When BaSrHgPb in F-43m is calculated with PET-OMAD-S (machine-learned potential), the polycrystalline shear modulus in the Voigt-Reuss-Hill approximation is 17.77 GPa, the E_Hill is 44.10 GPa, the elastic constant C11 is 51.19 GPa, the elastic constant C12 is 16.93 GPa, the elastic constant C44 is 18.21 GPa and the VRH Poisson's ratio is 0.241.

When ordered Ta0.1Nb0.9 in P4/mmm, tetragonal (biaxial ε∥ = -1%, (001) plane) is calculated with GFN1-xTB (tight binding), the strain energy is 1.385 meV atom⁻¹ and the average in-plane stress (σxx + σyy)/2 (tensile > 0) is -1.446 GPa.

We ran optPBE-vdW on InAl4N2P3 in R3m, rhombohedral (biaxial ε∥ = -1%, (0001) plane) and found that its strain energy is 2.303 meV atom⁻¹ and its average in-plane stress (σxx + σyy)/2 (tensile > 0) is -2.075 GPa.

We ran LAK on TiVO4 in I-4m2, tetragonal (+1.5% (001) biaxial strain, out-of-plane dimension fixed) and found that its magnetic moment per atom is 0.17 Bohr magnetons per atom.

When In2SiSTe2 in P3m1, trigonal is calculated with DFT-r2SCAN, the heat of formation is -0.17 eV atom⁻¹.

Experiment gives unstrained UPSe (P4/nmm) a volume of 21.30 Å³/atom (diffraction). We ran MACE-MPA-0 (machine-learned potential) on UPSe in P4/nmm (+2.4% uniaxial strain along [001]) and found that its volume per atom is 20.4 Å³/atom.

As measured, C7H4Cl2O (P21) has a volume of 12.56 Å³/atom (120 K, diffraction). When C7H4Cl2O in P2_1, monoclinic is calculated with r2SCAN+D3(BJ), the volume per atom is 12.2 Å³/atom.

When MgCo2B2 in I4/mmm, tetragonal is calculated with MACE-MPA-0 (machine-learned potential), the elastic constant C44 is 96.96 GPa, the VRH Poisson's ratio is 0.248, the longitudinal sound speed in the polycrystalline material is 7.311 km s⁻¹, the S-wave velocity of the polycrystalline material is 4.232 km s⁻¹ and the ΘD (elastic) is 655.4 K.

When LaGa3 in I4/mmm, tetragonal (lattice parameters set to YGa3 values) is calculated with DFT-r2SCAN, the calculated Eg is 0.00 eV.

When Ta3Ir2 in P4/mmm, tetragonal is calculated with DFT-PBEsol, the volume per atom is 16.2 Å³/atom.

When Au2CuIn in Fm-3m is calculated with DFT-HSE06 (remark: doubtful: it includes the strain energy of another functional's geometry), the heat of formation is -0.14 eV atom⁻¹.

We ran GAM on Ba2OTe in P4/nmm, tetragonal (biaxial ε∥ = -2%, (001) plane) and found that its electron effective mass is 0.40 m_e.